DFT results

| Crystal | Symmetry | Case | experimental value | Method | Result |
|---|---|---|---|---|---|
| TaIrGe | #216 | - | - | r²SCAN | modulus of elasticity in shear 85.8 GPa; Young modulus 227 GPa |
| RhCu2 | #164 | - | - | r²SCAN | density 10.26 g/cm3; energy relative to competing phases 37 meV per atom; cohesion energy 4.37 eV per atom; electronic DOS g(E_F) 0.71 per eV per atom |
| Cs2KAs | #11 | - | - | HSE06 | calculated VBM–CBM gap 1.6 eV |
| Os3As2P4 | #31 | - | - | HSE06 | calculated VBM–CBM gap 1.4 eV |
| CuBS2 | #122 | - | optical gap 3.61 eV (at an unstated temperature, by diffuse reflectance, on a powder) | r2SCANh | calculated min. direct gap 2.60 eV; density 4.09 g/cm3; energy relative to competing phases -47 meV per atom |
| TiS2 (titanium disulfide) | #62 | - | TiS2 (P-3m1): formation enthalpy -426.9 kJ/mol (powder, combustion calorimetry) | GGA-PBE | formation energy -1.0 eV per atom |
| VOBr (vanadium(III) oxybromide) | #59 | - | - | r2SCAN+U | magnetic moment per atom 0.0 Bohr magnetons per atom |
| ZnMn4S5 | #160 | - | - | r2SCAN+rVV10 | V/N 21 Å^3/atom |
| YZr4Pb3Se | #63 | - | - | r²SCAN | modulus of elasticity in shear 61 GPa; Young modulus 152 GPa |
| Gd2AuAs2 | #194 | - | - | r²SCAN | maximum local magnetic moment 7.08 μB; net magnetization 0.00 T; absolute value of the spin polarization at E_F 0.0 %; magnetic energy difference ΔE = E_other − E_FM (lowest-energy other order) 0.0 meV per magnetic atom |
| SiH4 (silane) | #198 | - | - | r2SCAN+D3 | V/N 14 Å^3/atom |
| SrEuAs | #139 | - | - | r²SCAN | V/N 30 Å^3/atom |
| La3RuC4 | #71 | - | - | GGA-PBE | V/N 16 Å^3/atom |
| SiO2 | I-42d | - | SiO2 (hexagonal quartz-like): density 2.65 g/cm³; SiO2 (phase not stated): cohesive energy 1864.9 kJ/mol, or 6.4428 eV per atom (standard enthalpy of atomization) | r²SCAN | density 2.23 g/cm3; energy relative to competing phases 6 meV per atom; cohesion energy 6.47 eV per atom |
| B1 lutetium nitride | - | - | - | GGA-PBE | magnetic moment per atom 0.0 Bohr magnetons per atom |
| KTlZnCl4 | #11 | - | - | r2SCAN+rVV10 | magnetic moment per atom 0.0 Bohr magnetons per atom |
| BiSb3O4Br4 | Amm2 | - | - | HSE06 | calculated min. direct gap 2.52 eV |
| GaAsO3 | #62 | - | - | r2SCAN+rVV10 | formation energy -1.6 eV per atom |
| Cs6Cr5S8 | #8 | - | - | r²SCAN | V/N 32 Å^3/atom |
| NaMgF3 (sodium magnesium fluoride) | #198 | start: r²SCAN | - | G0W0@r2SCAN | smallest vertical quasi-particle gap at the G₀W₀ level with an r²SCAN reference 11.72 eV; minimum direct gap minus fundamental gap from G0W0 on top of r2SCAN 0.10 eV |
| GdRe4GeB | #65 | - | - | r²SCAN | modulus of elasticity in shear 106 GPa; Young modulus 277 GPa |
| YPO4 (yttrium phosphate) | #216 | - | - | r²SCAN | formation energy -3.0 eV per atom |
| SrMgSnF6 | #31 | - | - | r2SCAN+rVV10 | calculated VBM–CBM gap 3.8 eV |
| Hf3Ni2Os3B2 | #51 | - | - | r²SCAN | V/N 13 Å^3/atom |
| BaLaTi2O6 | #225 | - | - | GGA-PBE | V/N 13 Å^3/atom |
| Ge2Te | #164 | - | - | r2SCAN+rVV10 | magnetic moment per atom 0.0 Bohr magnetons per atom |
| K2HgSn | Cmcm | - | - | HSE06 with spin-orbit coupling | HSE06 direct–fundamental gap difference including SOC 0.27 eV; SOC-induced band gap narrowing (HSE06) 0.00 eV |
| Ir2ZnSn2 | #164 | - | - | r²SCAN | formation energy -0.2 eV per atom |
| Eu(OCN)2 | #43 | - | - | r2SCAN+rVV10 | V/N 14 Å^3/atom |
| NaTaO3 (sodium tantalate) | #148 | - | NaTaO3 (phase not stated): band gap 4.0 eV (powder, NiO-loaded photocatalyst) | an optimally tuned hybrid with spin-orbit coupling | calculated VBM–CBM gap 7.3 eV |
| Tl2Nb3Se6 | #155 | - | - | r²SCAN | formation energy -0.9 eV per atom |
| CoO(OH) (cobalt oxyhydroxide) | #31 | - | CoO(OH) (P63/mmc): volume 7.77 Å³/atom (diffraction) | PBE0 | V/N 7 Å^3/atom |